compound; symmetry; case; functional; remark; result; experimental value
Sc2YN3; #164; -; MACE-MPA-0 (machine-learned potential); -; "C44 145.4 GPa; ν (Hill average) 0.191; longitudinal sound velocity v_l (polycrystalline) 8.871 km/s; aggregate shear-wave velocity V_S 5.485 km/s; Debye characteristic temperature from elastic data 773.5 K"; -
ScGe2InTe5; #156; -; DFT-LDA; doubtful: it includes the strain energy of another functional's geometry; formation energy from the elements -0.41 eV per atom; -
TiZrTaNbS8; P2/m; -; DFT (PBEsol); -; density of states within about 0.4 eV of the Fermi energy 0.398 states/eV per atom; -
NiCoGeSi; #31; uniaxially strained by -2.25% along [100], zero transverse strain; DFT (PBE); -; density of states within about 0.2 eV of the Fermi energy 0.370 states/eV per atom; -
Ni4GeSi; Pmn21; +2% uniaxial strain along [010]; DFT (PBEsol); -; "density of states within about 0.4 eV of the Fermi energy 0.422 states/eV per atom; strain energy 1.437 meV atom⁻¹; tension-positive uniaxial stress 1.900 GPa"; -
ZnCdSeTe; #156; -1.5% (10-10) biaxial strain; DFT (PBE); -; "cell parameter along the c axis 7.043 angstrom; ρ 5.511 g/cm3; average nearest-neighbor distance ⟨d_NN⟩ 2.565 angstrom; d_min(Te–first shell) 2.656 angstrom; maximum distance from Te to its first-shell neighbors 2.823 angstrom; strain along the (10-10) plane normal 1.348 %"; -
InCuO2; #107; under 8 GPa; DFT-LDA; -; "density of states within about 0.2 eV of the Fermi energy 0.223 states/eV per atom; average v_F 5.336 10⁵ m/s"; -
AlGaScN3; #44; +1% (001) biaxial strain; DFT-LDA; -; mean atomic volume 9.6 Å3/atom; -
NiCoPtSi6; #44; -; DFT (PBE); -; density of states within about 0.2 eV of the Fermi energy 0.149 states/eV per atom; -
InZnGaO4; #160; -; r2SCAN meta-GGA; -; electron effective mass 0.22 mₑ; InZnGaO4 (amorphous): electron mass 0.34 m_e
gamma′-Fe4N; -; ferromagnetic; DFT (PBEsol); -; net magnetic moment μ 1.96 μ_B/atom; Fe4N (γ', Pm-3m): saturation moment per atom 1.76 μB (low temperature)
TiNbCN; P4/mmm; -; MACE-MPA-0 (machine-learned potential); -; K_0 303 GPa; -
hexagonal SmH3O3; -; -; DFT (PBE); -; net magnetic moment μ 0.71 μ_B/atom; -
rock-salt CaTe; Fm-3m; -; r2SCAN+D3(BJ)-ATM; -; "⟨ε_∞⟩ 5.937; isotropically averaged refractive index n(λ → ∞) 2.437; birefringence Δn (n_e − n_o) 0.000"; -
GeSi5N8; #82; +2.25% (100) biaxial strain; DFT (PBE); -; "cell parameter along the c axis 6.733 angstrom; ρ 3.756 g/cm3; average nearest-neighbor distance ⟨d_NN⟩ 1.768 angstrom; d_min(Si–first shell) 1.749 angstrom; maximum distance from Si to its first-shell neighbors 1.792 angstrom; strain along the (100) plane normal -2.244 %"; -
PbSi3CGe3; #25; -; AM05; -; calculated electronic band gap 0.00 eV; -
Si5Ge7; Cm; at 2 GPa; DFT (PBEsol); -; calculated electronic band gap 0.15 eV; -
HfPdSi4; Amm2; at 4 GPa; BLYP; -; density of states within about 0.2 eV of the Fermi energy 0.483 states/eV per atom; -
InLiO2; #141; +1.2% (001) biaxial strain; DFT (PBE); without LO-TO splitting; highest phonon wavenumber at q = 0 (without LO–TO splitting) 501 cm-1; -
ZrHfCa2O6; #123; -; DFT (PBE); -; formation energy from the elements -3.21 eV per atom; -
Mg5Se4Te; #119; -; r2SCAN meta-GGA; -; formation energy from the elements -1.38 eV per atom; -
GaAlPAs; R3m; -; GW (G0W0 from PBE); -; calculated electronic band gap 1.84 eV; -
calcite-type VBO3; -; +1% biaxial (0001) strain at constant perpendicular cell length; revPBE; -; "density of states within about 0.2 eV of the Fermi energy 0.430 states/eV per atom; spin polarisation of the electronic states near the Fermi level 100 %; highest spin moment of any atom 1.879 μB"; -
AlB3As4; Imm2; -; PBE+D3(BJ); doubtful: it relaxed to a cell whose proportions differ from the given one's by over 8%; electron effective mass 0.15 mₑ; -
SnSb; #191; under 6 GPa; r2SCAN meta-GGA; -; lowest ω_opt(Γ) (< 0 if imaginary) 29.27 cm-1; -
Co2LaC2; #139; -; SevenNet-l3i5 (machine-learned potential); -; "C44 15.55 GPa; ν (Hill average) 0.344"; -
Ti4Si3Ge; P2/m; -; DFT (PBE); -; mean atomic volume 15.1 Å3/atom; -
Te-I; -; -; DFT (PBE); without LO-TO splitting; highest phonon wavenumber at q = 0 (without LO–TO splitting) 129 cm-1; highest zone-centre phonon 140 cm⁻¹ (trigonal, 300 K, Raman scattering)
SnMn3N; #221; at the lattice parameters of Mn3GaN; revPBE; -; calculated electronic band gap 0.00 eV; -
Co3Rh; #11; -1.5% (100) biaxial strain; DFT-LDA; -; "density of states within about 0.2 eV of the Fermi energy 1.323 states/eV per atom; spin polarisation of the electronic states near the Fermi level 6.41 %; highest spin moment of any atom 1.458 μB; strain energy 6.789 meV atom⁻¹; average of the two in-plane principal stresses (tension taken as positive) -6.664 GPa"; -
hexagonal BN; -; +3% biaxial (0001) strain at constant perpendicular cell length; vdW-DF; doubtful; hole effective mass (harmonic mean over directions) 1.101 mₑ; -
Mg6Cd2S5Se3; #156; +3% biaxial (0001) strain at constant perpendicular cell length; PBE+D3(BJ); -; hole effective mass (harmonic mean over directions) 0.461 mₑ; -